{"formula": "portlandite CaH2O2", "xc": "HLE17", "calculated widest band gap in the vicinity of the Fermi level [eV]": 5.993, "calculated occupied-unoccupied gap [eV]": 5.993}
{"formula": "AlGa3NP3", "sg": "Pmm2", "case": "In_Al, 1-in-4 replacement", "xc": "r²SCAN+rVV10", "calculated widest band gap in the vicinity of the Fermi level [eV]": 1.023, "calculated occupied-unoccupied gap [eV]": 1.023}
{"formula": "FeMgCs2C6N6", "sg": "Fm-3m", "xc": "MN12-SX", "calculated widest band gap in the vicinity of the Fermi level [eV]": 5.222, "calculated occupied-unoccupied gap [eV]": 5.222}
{"formula": "Ga3AlSeTe5", "sg": "Cm", "case": "S substituting for Se, 1 in 5", "xc": "MN12-SX", "calculated widest band gap in the vicinity of the Fermi level [eV]": 1.276, "calculated occupied-unoccupied gap [eV]": 1.276}
{"formula": "Hg5CdSe2Te4", "sg": "Cm", "case": "neutral Te_Hg (site 3 of 5), simulation box of 36 atoms", "xc": "HSE06 hybrid DFT", "calculated widest band gap in the vicinity of the Fermi level [eV]": 0.267, "calculated occupied-unoccupied gap [eV]": 0.267}
{"formula": "thortveitite-type In2Ge2O7", "sg": "C2/m", "case": "Cd substituting for Ge, 1 in 6", "measured": "undoped In2Ge2O7 (C2/m): band gap 4.43 eV", "xc": "r2SCAN meta-GGA", "remark": "doubtful", "calculated widest band gap in the vicinity of the Fermi level [eV]": 1.635}
{"formula": "BSi2P", "sg": "I-42d", "xc": "vdW-DF-cx", "calculated widest band gap in the vicinity of the Fermi level [eV]": 0.312, "calculated occupied-unoccupied gap [eV]": 0.312}
{"formula": "Pb2SSe", "sg": "Pmmm", "case": "neutral S_i, simulation box of 24 atoms", "measured": "undoped PbS0.5Se0.5 (alloy, Fm-3m): band gap 0.33 eV (300 K)", "xc": "HSE06 hybrid DFT", "calculated widest band gap in the vicinity of the Fermi level [eV]": 0.710, "calculated occupied-unoccupied gap [eV]": 0.710}